PET-OMat-S (machine-learned potential) predicts that rock-salt nickel hydride has an atomic volume of 6.4 Å³/atom. In the lab, Pd (Fm-3m) shows a volume of 14.71 Å³/atom (diffraction). TPSS predicts that face-centered cubic palladium has an atomic volume of 14.9 Å³/atom. AM05 predicts that Mn5FeSn2 intermetallic (#38) has a calculated energy band gap of 0.00 eV. MACE-MPA-0 (machine-learned potential) predicts that Ti4Co7Ge3Si3 (#160) has an atomic volume of 12.7 Å³/atom. GGA-PBEsol predicts that MoRh intermetallic (#166) (remark: without LO-TO splitting) has a maximum zone-center phonon frequency (no LO-TO splitting) of 185 cm-1. r²SCAN+rVV10 predicts that Be12Mn (I4/mmm) has a density of electronic states g(E) within roughly 0.4 eV on either side of the Fermi level of 0.164 states/eV per atom, a spin polarization near EF of -14.49 % and a highest spin moment of any atom of 2.639 μ_B. PBE+D3(BJ) gives HgAgBrI (#156) an atomic volume of 29.6 Å³/atom. GGA-PBEsol gives the yttrium scandium indium nitride YSc2InN4 (#139) ([100] axis strained uniaxially by +1.5%) an atomic volume of 12.5 Å³/atom.